Computed values

[PET-OMat-S (machine-learned potential)] Li2MnSiSe4 in I-4: formation energy = -0.79 eV per atom
[PBEsol] In2Ga2As3Sb in No. 42: formation energy = -0.19 eV per atom
[HSE06] SbInO3 in No. 62, +2.4% shear strain between [010] and [001]: calculated smallest direct gap = 3.036 eV, energy relative to the unstrained cell = 2.001 meV/atom, shear stress = 1.983 GPa
[PBEsol] GdCuSi in No. 194, -3% biaxial strain in the (10-10) plane: lattice constant c = 7.317 Å, density = 7.798 g/cm³, mean distance to the nearest neighbour = 2.548 Å, shortest distance from Cu to its first shell of neighbours = 2.343 Å, longest distance from Cu to its first shell of neighbours = 2.402 Å, strain normal to the (10-10) plane = 1.886 %
[PET-OMAD-S (machine-learned potential)] ordered Mg0.25Hg0.75Se in No. 7, +1% uniaxial strain along [001]: volume = 28.2 Å³ per atom
[HSE06] ordered Mo0.5W0.5C in No. 187, on the lattice of NbMoC2: bulk modulus = 331 GPa; vs experimental value: Mo0.5W0.5C (alloy, P-6m2): bulk modulus 399.9 GPa (in situ high-pressure XRD)
[r2SCAN] ordered Ti0.75Hf0.25C in No. 65, -3% biaxial strain in the (001) plane, other dimensions held: mean distance to the nearest neighbour = 2.130 Å, shortest distance from C to its first shell of neighbours = 2.098 Å, longest distance from C to its first shell of neighbours = 2.214 Å
[LDA] HfSnPt2S8 in No. 12 (remark: doubtful: it includes the strain energy of another functional's geometry): formation energy = -0.84 eV per atom
[PET-OMat-S (machine-learned potential)] AsTe2 in No. 12: formation energy = 0.02 eV per atom
[HSE06] FrRb2VTe4 in I-42m: calculated band gap = 1.57 eV
[r2SCAN] HfVNi4Si4 in No. 65, on the lattice of HfZrNi4Si4: mean distance to the nearest neighbour = 2.377 Å, mean distance from the V site to its 16 nearest neighbours = 2.964 Å
[r2SCAN] AgTl5 in I4/mcm: volume = 28.8 Å³ per atom